formula & symmetry & system & theory & remark & result & measured \\
\hline
Ag$_2$InSn & P4/mmm & - & SevenNet-0 (machine-learned potential) & doubtful: it relaxed to a cell whose proportions differ from the given one's by over 8% & formation energy 0.02 eV/atom & - \\
wurtzite ZnO & P63mc & +3.6% biaxial strain in the (0001) plane & HSE06@PBE & - & computed smallest valence-to-conduction band gap at the same k-point 2.541 eV & unstrained ZnO (P63mc): band gap 3.35 eV (300 K) \\
Ca$_3$BN$_3$ & P4/mmm & -3.6% (001) biaxial strain & PBEsol & - & a-axis lattice constant 3.392 Å; c 8.274 Å; crystal density 3.018 g/cm^3; mean nearest-neighbour (NN) spacing 1.896 Å; shortest N–X distance (X in the first shell) 1.350 Å; maximum first-shell bond length around nitrogen 2.399 Å & unstrained Ca3BN3 (P4/mmm): a = 3.549, c = 8.214 Å (diffraction) \\
NiB & Cmcm & +1% biaxial strain in the (001) plane & LDA (VWN) & - & DOS within ~0.2 eV of E$_F$ 0.290 states/eV per atom; Fermi velocity averaged over the Fermi surface 4.478 10⁵ m/s & - \\
Zr$_2$N$_2$S & P$\bar{3}$m1 & - & PBEsol & without LO-TO splitting & highest Γ-point phonon frequency 593 cm-1 & - \\
ordered Ga$_{0.25}$Al$_{0.75}$N & I$\bar{4}$2m & -1.5% (100) biaxial strain & PBEsol & - & incompressibility 209 GPa & - \\
Ge2STe & R3m & -0.75% biaxial strain in the (0001) plane & rev-vdW-DF2 & - & cell volume per atom 23.7 A^3/atom & - \\
ordered In$_{0.5}$Ga$_{0.5}$N & P$\bar{4}$m2 & uniaxially strained by -1.2% along [001] & PBEsol & - & Hill shear modulus 73.04 GPa; polycrystalline Young's modulus (Hill) 190.4 GPa; single-crystal elastic constant C11 283.2 GPa; single-crystal elastic constant C12 66.08 GPa; single-crystal elastic constant C13 135.7 GPa & - \\